Calculated properties

crystal  symmetry  case  observed  functional  remark  volume per atom [Å3/atom]
Ba₂FeH₆  Fm3̄m, No. 225  -  -  WC  -  13.1
YZnAsO  P4/nmm  -  -  DFT (PBEsol)  -  16.7
In₄TeSe₂S  Cm, No. 8  -  -  optPBE-vdW  -  32.3
Cs₃Rb₃Cl₂Br₄  C2, No. 5  -  -  optB88-vdW  -  42.3
Zr₃AuZn₂  P4/mmm, No. 123  -  -  DFT (PBEsol)  -  18.3
Zr3N  P6322  -  -  r2SCAN meta-GGA  -  18.3
LaIrAu  P-6m2  -  -  BLYP  -  25.2
Cd₃Cu₂ZnO₆  C2, No. 5  -  -  MACE-MPA-0 (machine-learned potential)  -  17.5
Mo₃IrCuAl₃  P3m1, No. 156  -  -  PET-OMAD-S (machine-learned potential)  -  15.4
Ru2NiAl3  P4/mmm  -  -  PET-OMat-S (machine-learned potential)  -  13.1
Ni₄InSb  C2/m, No. 12  -  -  SOGGA11  -  15.2
Sr₂AgGa  Amm2, No. 38  -  -  HSE06 hybrid DFT  -  32.7
MgZrRhZn  F4̄3m, No. 216  -  -  PET-OMat-S (machine-learned potential)  -  17.2
Rh2Cu3  R-3m  -  -  r2SCAN+SOC  -  12.6
Cs2NaTaTe3Se  Cm  -  -  r2SCAN meta-GGA  -  41.1
Sn2Ge3  R3m  -  -  PET-OMat-S (machine-learned potential)  -  28.9
Hg₃Zn₂STe₄  Cm, No. 8  -  -  DFT (PBEsol)  -  29.7
TiTa2B4  Immm  -  -  PET-OMAD-S (machine-learned potential)  -  10.0
Ga₃AlAsSb₃  Pmm2, No. 25  -  -  r2SCAN meta-GGA  -  27.3
Mg3La2  C2/m  -  -  DFT (PBEsol)  doubtful: the cells may differ in a second way, such as a distortion that only some of them made, so their differences needn't come from the stated change  27.5
Ca₂Au₂PSb  P3m1, No. 156  under an applied pressure of 1 GPa  -  HSE06 hybrid DFT  -  22.9
PdAuNiSn2  P3m1  -0.5% biaxial strain in the (10-10) plane  -  r2SCAN meta-GGA  -  18.3
PdPt₅Fe₂  I4/mmm, No. 139  -  -  r2SCAN+rVV10  not the ground state  14.5
FePS  P2₁/c, No. 14  -  -  HSE06 hybrid DFT  -  12.7
CoPd2Si6  P-3m1  -  -  TM  -  14.4
CsCaP  P-62m  -  -  DFT (PBEsol)  -  31.4
YRu₂GeSi  I4mm, No. 107  (001) in-plane biaxial strain of +2%  -  HSE12+SOC  -  17.3
Ga2AlP2As  P3m1  -  -  DFT (PBEsol)  -  21.0
MoRu₃  P6₃/mmc, No. 194  -  -  AM05  -  13.6
alpha-tin(II) sulfide  Pnma, No. 62  -  volume = 24.54 Å³/atom (diffraction)  MACE-MPA-0 (machine-learned potential)  -  26.1
Ag₃NbSe₃Te  R3m, No. 160  -  -  DFT (PBEsol)  -  28.7
Eu₂CuZn  R3m, No. 160  -  -  HSE06+D3(BJ)  -  28.7